* IrNiSr2O6 (space group C2/m, monoclinic): r²SCAN+U bulk modulus 151 GPa
* W2IrRh3O12 (space group Cmm2, orthorhombic): r²SCANh calculated least direct gap 0.79 eV, density 9.11 g/cm³, energy above competing phases 22 meV/atom
* ScBiO2 (space group R-3, rhombohedral): r²SCAN+rVV10 energy of formation -2.62 eV/atom
* lithium iodide (LiI) (space group Fm-3m, cubic), (110) surface: r²SCAN surface energy 0.17 J/m2
* Re4Al6La6Sr6Ba3O35 (space group Immm, orthorhombic): r²SCAN net moment 0.00 μB/atom
* CoFeSe3 (space group Pmn21): r²SCAN+rVV10 net moment 0.21 μB/atom
* Ge3Se7 (space group P-1): r²SCAN+rVV10 volume 29.1 Å³/atom
* Fe2Y2O5F2 (space group I4_1/amd, tetragonal): r²SCAN volume 11.9 Å³/atom
* ZrInN (space group P3m1, trigonal): r²SCAN energy of formation -1.17 eV/atom
* HgCuPCl (space group P2_1/c, monoclinic): r²SCAN+rVV10 volume 21.8 Å³/atom
* Al7B16 (space group P6/mmm), no spin: r²SCAN energy of formation -0.06 eV/atom
* Cu2MoO5 (space group C2/m): r²SCAN bulk modulus 64 GPa
* AgSbSe (space group Pbca, orthorhombic): r²SCAN+rVV10 bulk modulus 40 GPa
* MnP-type platinum monogermanide (space group Pnma, orthorhombic): GGA-PBEsol volume 16.2 Å³/atom; vs lab value: volume 16.08 Å³/atom (diffraction)
* Ba3SrY2Sb2O12 (space group R3): HSE06 volume 14.7 Å³/atom
* Tl2HgTe (space group P4/mmm, tetragonal): r²SCAN+rVV10 net moment 0.00 μB/atom
* TiSi3 (space group Imma, orthorhombic): r²SCAN net moment 0.00 μB/atom
* ZrAu2Pt2O5 (space group P-3m1, trigonal): r²SCAN (remark: the magnetic order is undecided) largest atomic moment 0.35 μB, magnetisation 0.01 T, size of the spin polarisation at Fermi level 26 %, lead of parallel spins over the best other order 0.0 meV per magnetic atom
* Nb8Ru2Ba4K5O30 (space group P4/m, tetragonal): r²SCAN (remark: the magnetic order is undecided) largest atomic moment 0.87 μB, magnetisation 0.05 T, size of the spin polarisation at Fermi level 98 %, lead of parallel spins over the best other order -4.1 meV per magnetic atom
* Fe3MnTi2 (space group R-3m, rhombohedral): r²SCAN gain of a spin spiral over the lowest collinear order 0.0 meV per magnetic atom, twist of the spin spiral 0 ° per nm, angle from collinear of the spiral's nearest spins that turn 0.00 °, share of a twist's cost that competing couplings take away 15 %
* Ti2NaKTe4 (space group P-3m1, trigonal): r²SCAN shear modulus 22 GPa, Young's modulus 54 GPa
* Rb7K2Pt2C4I5 (space group P21/m): HSE06 calculated band gap 1.63 eV
* Zr3O (space group R-3, rhombohedral): r²SCAN shear modulus 64 GPa, Young's modulus 168 GPa
* Rh2SrSe4 (space group Pnma, orthorhombic): r²SCAN+rVV10 volume 20.8 Å³/atom
* In2RuO6 (space group R-3m): r²SCAN (remark: the magnetic order is undecided) largest atomic moment 0.97 μB, magnetisation 0.22 T, lead of parallel spins over the best other order 0.0 meV per magnetic atom
* CdMgAs8(100) surface (space group P-1, triclinic): r²SCAN+rVV10 surface energy 0.64 J/m2
* Ru2MgO5 (space group P2_1/c, monoclinic): r²SCAN density 6.23 g/cm³, cohesive energy 5.12 eV/atom, states at Fermi level 0.289 per eV per atom
* BiSe2 (space group C2/m): HSE06 calculated band gap 1.43 eV
* Ni4Ti3P4 (space group Pm, monoclinic): r²SCAN density 5.80 g/cm³, energy above competing phases -12 meV/atom, cohesive energy 5.22 eV/atom, states at Fermi level 0.23 per eV per atom
* Cu2Na2F7 (space group Imma, orthorhombic): r²SCAN+U volume 12.1 Å³/atom
* Cr5C2Se (space group R-3m, rhombohedral): r²SCAN density 6.04 g/cm³, energy above competing phases 224 meV/atom, cohesive energy 4.36 eV/atom, states at Fermi level 0.49 per eV per atom
* Ru7B3 (space group P6_3mc, hexagonal): r²SCAN+DMFT at 600 K with a fixed double counting, paramagnetic paramagnet's gap by DMFT 0.0 eV, mass enhancement by DMFT 1.17, electronic heat capacity coefficient γ by DMFT, per formula unit 25.0 mJ/(mol K²), largest instantaneous local moment along one axis by DMFT 1.55 μB, paramagnet's largest lasting local moment along one axis by DMFT 0.13 μB; vs lab value: band gap 0 eV (a metal, no gap)